Simulation summary

Experimentally, unstrained MgFe2O4 (spinel, Fd-3m) has a saturation moment per atom of 0.157 μB (extrapolated to 0 K). We ran HSE06 on magnesium ferrite (space group I4_1/amd, #141) (-0.8% uniaxial deformation along [100]) and found that its magnetic moment per atom is 0.00 μB/atom.
When TaNb2AsO10 (space group Pm) (-3% uniaxial strain along [010], other dimensions held) is calculated with r²SCAN, the nearest-neighbor distance averaged over all atoms is 1.814 angstrom, the minimum first-shell distance around As is 1.651 angstrom and the longest As–X distance (X = first-shell neighbor) is 1.921 angstrom.
When unstrained Ta2O5 (Pmmm) is measured, the volume is 12.73 Å³/atom (diffraction). When tantalum pentoxide (space group Cmmm, #65) (+0.5% isotropic strain within the (001) plane) is calculated with PET-OMat-S+D3(BJ) (machine-learned potential), the V/N is 14.1 Å³/atom.
We ran PBE+U on Na3SbFe2O6 (space group C2/m, #12) and found that its maximum spin magnetic moment on a single atom is 3.730 Bohr magnetons.
We ran GGA-PBE on PbSi5N8 (space group Pm, #6) (remark: doubtful) and found that its ΔH_f is -0.59 eV per atom.
We ran SevenNet-l3i5 (machine-learned potential) on MgZn3Se4 (space group P3m1, #156) and found that its ΔH_f is -0.84 eV per atom.
When NbWMo2S8 (space group Cm, #8) is calculated with PBE+D3(BJ) (remark: doubtful: the average over energy may be far from the value at the Fermi level itself, and can even change the other way), the near-Fermi-level density of states (DOS, window half-width ≈ 0.4 eV) is 0.239 states/eV per atom.
We ran GGA-PBE on BaTl2 (space group P6_3/mmc, #194) (remark: doubtful) and found that its near-Fermi-level density of states (DOS, window half-width ≈ 0.2 eV) is 0.190 states/eV per atom.
When HfIn3N4 (space group Pm-3m, #221) is calculated with MACE-MPA-0 (machine-learned potential), the softest optical mode frequency at q = 0 (negative if unstable) is 65.52 cm-1.
In the lab, BaS (Fm-3m) shows a highest zone-centre phonon of 150 cm⁻¹ (infrared reflection TO mode). When rock salt barium sulfide is calculated with GGA-PBEsol (remark: without LO-TO splitting), the highest phonon wavenumber at q = 0 (without LO–TO splitting) is 147 cm-1.
We ran r²SCAN on YGa2AlO6 (space group Cm, #8) (remark: doubtful) and found that its harmonic average of the effective mass of holes over crystal directions is 5.393 m₀.
We ran GGA-PBEsol on TaW (space group P4/nmm) (remark: doubtful: it includes the strain energy of another functional's geometry) and found that its ΔH_f is -0.07 eV per atom.
When Rb2P3 (space group Fmmm, #69) is calculated with PET-OMat-S (machine-learned potential), the ΔH_f is -0.45 eV per atom.
We ran GGA-PBE on a two-dimensional structure of TiReS2Se2 and found that its near-Fermi-level density of states (DOS, window half-width ≈ 0.2 eV) is 0.315 states/eV per atom.
We ran r²SCAN+rVV10 on lead titanate (space group Amm2, #38) (with the lattice vectors of PbZrO3) and found that its calculated direct gap E_g,dir is 3.157 eV.
We ran GGA-PBE on a two-dimensional structure of WMoS4 and found that its average two-dimensional elastic modulus E_2D is 136.0 N/m.
When PbWSe4 (space group P2/m, #10) is calculated with rev-vdW-DF2, the near-Fermi-level density of states (DOS, window half-width ≈ 0.2 eV) is 0.356 states/eV per atom.
When CoPd2Au2Cu (space group Pm) is calculated with EAM (force field), the V/N is 14.6 Å³/atom.
In experiments on HgTe (F-43m), the volume is 33.70 Å³/atom (diffraction). We ran PET-MAD-S 1.6 (machine-learned potential) on HgTe (space group P3221) and found that its V/N is 33.3 Å³/atom.
In experiments on unstrained ZnGeN2 (Pna21), the highest zone-centre phonon is 785.9 cm⁻¹ (single crystal, polarized micro-Raman). We ran GGA-PBEsol on ZnGeN2 (space group R3m) (+1% uniaxial strain along [0001]) (remark: without LO-TO splitting) and found that its highest phonon wavenumber at q = 0 (without LO–TO splitting) is 760 cm-1.
We ran GGA-PBEsol on SnSi3 (space group Pmn2_1, #31) ([010]–[100] shear strain: +1.8%) and found that its E_strain is 0.816 meV/atom and its σ_shear is 0.627 GPa.
When TiWRu2 (space group P4/mmm, #123) is calculated with GGA-PBEsol, the incompressibility is 280 GPa.
We ran HSE06@PBE on MgCd2ZnTe4 (space group Cm, #8) ([100]–[010] shear strain: +4.5%) and found that its calculated band gap is 1.78 eV.
We ran PET-MAD-S 1.6 (machine-learned potential) on a two-dimensional structure of Sb2Se2Te (+2.25% in-plane uniaxial strain perpendicular to the shortest lattice vector, other dimensions fixed) and found that its E_strain is 2.823 meV/atom and its uniaxial stress (tension positive) is 1.318 N/m.
When WPtSe2Te2 (space group P2/m, #10) is calculated with optB88-vdW, the ΔH_f is -0.09 eV per atom.
We ran TASK on Hf2ZrTiO8 (space group I-42m) and found that its calculated band gap is 4.25 eV.
We ran GGA-PBEsol on Cd2HgZn3Te6 (space group P3m1, #156) (ordering with P3m1 symmetry, 10% of pairs unlike) and found that its density is 6.163 g/cm3, its nearest-neighbor distance averaged over all atoms is 2.700 angstrom, its lattice constant a is 4.431 angstrom and its unit cell dimension c is 43.96 angstrom.
When Ti2NbN3 (space group P-3m1, #164) (-1.5% isotropic strain within the (0001) plane) is calculated with revTPSS, the near-Fermi-level density of states (DOS, window half-width ≈ 0.2 eV) is 0.440 states/eV per atom.
When LiSc (space group P4mm, #99) is calculated with PET-OMat-S (machine-learned potential), the ΔH_f is 0.11 eV per atom.
We ran GGA-PBE on BaSrF4 (space group Pmn2_1, #31) and found that its longest Sr–X distance (X = first-shell neighbor) is 2.676 angstrom.
When Ba5P4 (space group Pnma, #62) is calculated with r²SCAN (remark: doubtful), the electron band mass is 1.77 m₀.
In experiments on SiC (P3m1), the volume is 10.34 Å³/atom (diffraction). We ran GGA-PBEsol on SiC (space group R3m) and found that its V/N is 10.6 Å³/atom.